DFT results

Ba2MnMoO6 [P4/mmm, No. 123] | DFT-HSE06 | N(E) within ~0.2 eV of EF: 0.087 states/eV per atom | maximum site-projected spin moment: 3.845 μ_B [measured: Ba2MnMoO6 (Fm-3m): ordered moment = 3.87 μB (for Mn, 1.5 K, neutron powder diffraction)]
wurtz-stannite Cu2HgSiS4 | SevenNet-l3i5 (machine-learned potential) | formation energy per atom: -0.40 eV/atom
tetragonal rutile tin(IV) oxide | rigid-ion Morse (force field) | relative energy vs. the Pbcn polymorph: -21.98 meV per atom
Y4Hf3Zr3O18 [Cm], at 5 GPa | DFT-r2SCAN (remark: doubtful) | average electron effective mass: 0.95 m_e
Sr2AuCd3 [Imm2, No. 44] | DFT-PBEsol | V/N: 27.3 Å³/atom
PuIn2 [P6/mmm, No. 191] | rMS-RPBEl (remark: not the ground state) | N(E) within ~0.2 eV of EF: 2.164 states/eV per atom | average vF: 1.471 10⁵ m/s | spin polarization near the Fermi level: 72.94 % | maximum site-projected spin moment: 5.574 μ_B
ordered Sn0.5Si0.5O2 [R3m, No. 160] | DFT-PBEsol | average electron effective mass: 0.59 m_e
PtCoNi6 [Pmm2] | DFT (LDA) (remark: doubtful: it includes the strain energy of another functional's geometry) | formation energy per atom: 0.01 eV/atom
C6H4ClBi3 [P-1, No. 2] | PET-MAD-S 1.6+D3(BJ) (machine-learned potential) | lowest optical phonon frequency at Γ (imaginary shown as negative): 21.52 1/cm
Pb2Zn2S3Te [Amm2] | PET-MAD-S 1.6 (machine-learned potential) | V/N: 27.7 Å³/atom
In5GaAlP7 [R3m, No. 160] | DFT-PBEsol | formation energy per atom: -0.26 eV/atom
Au6Al [R-3, No. 148] | optB86b-vdW | N(E) within ~0.2 eV of EF: 0.333 states/eV per atom